Simulation summary

CoIn2Si2 (C2/m, no. 12) was studied in r²SCAN, harmonic, where its frequency of the lowest-lying optic mode at the Brillouin-zone centre (r²SCAN, imaginary taken as negative) equals 54 cm-1, its maximum Γ-point phonon frequency ω_max (r²SCAN, no non-analytic term correction) equals 375 cm-1, its min. cell-doubling phonon freq. (r2SCAN, imaginary as negative) equals -42 cm-1, its wavenumber of the largest imaginary mode at the r²SCAN level (written as negative, 0 if absent) equals -42 cm-1 and its highest r2SCAN phonon frequency equals 392 cm-1. AuGeTe (Pmn21, no. 31) was studied in LDA, where its magnetization M equals 0.00 Bohr magnetons per atom. CdBeSe2 (Pna21) was studied in HSE06, with r²SCAN's spin-orbit correction, where its calculated bandgap of the photodiode absorber equals 2.71 eV. Within strained cells' stresses (r²SCAN+rVV10), SrLa2Te4 (I-42d) is found to have a longitudinal elastic constant cl (input to AMSET) of 85 GPa. Within G0W0 with spin-orbit coupling, Ca5Al2As6 (Pbam, no. 55) is found to have a calculated E_gap of 1.21 eV. Y2GaTe (R-3m) (temperature: 300, mass of: Te, mass: 300.0) was studied in Boltzmann equation in r²SCAN, with Te's mass set to 300 (remark: without scattering by electrons; metallic, and in good metals electrons carry most of the heat; the lattice part leaves out scattering by electrons, so may be too high), where its average lattice thermal conductivity at 300 K (BTE, r2SCAN) with the atomic mass of one element changed equals 4.50 W/m-K, its largest principal value of the r2SCAN BTE lattice thermal conductivity tensor at 300 K with the mass of one element artificially altered equals 5.07 W/m-K, its lattice thermal conductivity along the least conductive direction at 300 K (BTE, r2SCAN, one element's atomic mass modified) equals 4.21 W/m-K, its r2SCAN-BTE phonon thermal conductivity anisotropy factor (highest/lowest direction) at 300 K after changing the atomic mass of one element equals 1.20, its isotopically pure average lattice thermal conductivity at 300 K (r2SCAN, BTE, one element's mass changed) equals 4.61 W/m-K and its κph,a (300 K, r2SCAN BTE, modified mass for one atomic species) equals 4.21 W/m-K. Ag2SnTeSe2 (Cmc21) was studied in HSE06, where its calculated E_gap equals 0.75 eV. LiAlTiO4 (P4322) was studied in r²SCAN+U+rVV10, where its rigidity modulus equals 93 GPa and its Young's modulus E equals 233 GPa. Within r²SCAN+rVV10, Mg2CdZn2Se5 (Imm2) is found to have an E_f of -1.04 eV per atom. AlSiSe3 (P-31m, no. 162) was studied in r²SCAN+rVV10, where its E_f equals -0.72 eV per atom. Within HSE06, GeMoO4 (I41md, no. 109) is found to have a calculated E_gap of 0.53 eV. Within DD-RSH-CAM with spin-orbit coupling, Ga4AsP3 (P-43m, no. 215) is found to have a calculated lowest direct band-to-band transition energy minus band gap in DD-RSH-CAM of 0.00 eV. Within r²SCAN+rVV10, Rh3Te4 (C2/m, no. 12) is found to have an E_f of -0.43 eV per atom. Sc4AsS4 (I4/m, no. 87) was studied in r²SCAN, where its compression modulus equals 79 GPa. Nb2Te9 (P-1, no. 2) was studied in AMSET without the carriers' screening of phonons (r²SCAN's bands fitted to HSE06's, with spin-orbit coupling), where its Seebeck coefficient calculated with AMSET at 300 K and an electron concentration of 10¹⁹ cm⁻³ equals -379 uV/K, its intrinsic electron–polar-phonon scattering rate at 300 K equals 40.8 per ps and its POP share of the total electron scattering rate at 300 K (pure crystal) equals 80 %. pyrite-type GeN2 was studied in DD-r²SCANH with spin-orbit coupling, where its calculated E_gap equals 4.09 eV. Within r²SCAN, Cr2Pt2AlGe (P-6m2, no. 187) is found to have a magnetization M of 0.00 Bohr magnetons per atom. Within r²SCAN+DMFT at 600 K with no U on the anions, paramagnetic, at long wavelengths, Ni2Ge3O8 (C2/m, no. 12) is found to have a n(ω→0) from DMFT of 1.966. Within r²SCAN+rVV10, Na5Ge2 (R-3m) is found to have a volume of 22.9 Å³ per atom. HgCd4Te5 (I-4, no. 82) (temperature: 300) was studied in r²SCAN+rVV10, where its lattice contribution to the c-axis thermal conductivity at 300 K from Boltzmann transport theory at the r2SCAN level equals 1.26 W/m-K. Within r²SCAN+rVV10, CaZn2As2 (P-3m1, no. 164) is found to have a BTE-calculated LTC along the a axis at 300 K using r2SCAN of 5.97 W/m-K, a b-axis lattice thermal conductivity at 300 K from the Boltzmann transport equation with r2SCAN of 5.97 W/m-K, a lattice contribution to the c-axis thermal conductivity at 300 K from Boltzmann transport theory at the r2SCAN level of 3.65 W/m-K, a cutoff MFP giving half of the total lattice thermal conductivity at 300 K by the BTE with the r2SCAN meta-GGA of 44.8 nm, an average lattice thermal conductivity κL at 300 K without isotope scattering (Boltzmann transport equation, r2SCAN) of 5.26 W/m-K and a r2SCAN BTE 4ph share of heat-carrying phonon scattering at T = 300 K of 7.7 %. NiSn(BO3)2 (R-3, no. 148) was studied in r²SCAN+U (remark: the magnetic order is undecided), where its maximum local moment m_max equals 1.74 μ_B, its saturation magnetization equals 0.25 T and its energetic preference for ferromagnetism over the lowest-lying alternative ordering equals 0.0 meV per magnetic atom. TmNi3Ga2 (P6/mmm) was studied in r²SCAN (remark: 4f moments left out), where its magnetization M equals 0.00 Bohr magnetons per atom. Within r²SCAN+rVV10, from the optical spectrum, KIn2Sb2 (C2/m, no. 12) is found to have an intraband plasma frequency of 3.34 eV. the YPd2In(11-20) surface (P63/mmc, no. 194) was studied in r²SCAN, where its surface energy per unit area equals 1.25 J m⁻². the K2Zn3O4(010) surface (C2/c, no. 15) was studied in r²SCAN, where its surface energy per unit area equals 0.56 J m⁻². Within HSE06, Ba6CeO8 (Fm-3m, no. 225) is found to have a calculated min. direct gap of 4.22 eV. Within r²SCAN, Sc3Ni4Ge2Si2 (Immm, no. 71) is found to have a theoretical density of 5.97 g cm⁻³, a ΔE vs. competing phases of -23 meV/atom, an E_coh per atom of 5.20 eV per atom and an electronic density of states at the Fermi level N(EF) of 0.41 per eV per atom. CsNdCdTe3 (Cmcm, no. 63) was studied in r²SCAN+rVV10, where its E_f equals -1.32 eV per atom. Within r²SCAN, with independent particles, Dy6TlSi2 (P-62m, no. 189) is found to have a film k at 193 nm of 1.85 and a refractive index n of the film at 193 nm of 1.44. Within first-order quasi-harmonic phonons in HSE06 (with r²SCAN's k-mesh correction), hafnon (HfSiO4) is found to have a mean atomic volume at 300 K from the HSE06 hybrid functional with lattice vibrations included of 10.86 Å³ per atom and a proportion of the positive thermal expansion contribution cancelled by negative-Grüneisen phonons at 300 K in HSE06 of 14 %. In the lab, it shows a volume of 10.73 Å³/atom (diffraction). Within r²SCAN+rVV10, Y2ZrO5 (Pnma, no. 62) is found to have an E_f of -3.90 eV per atom.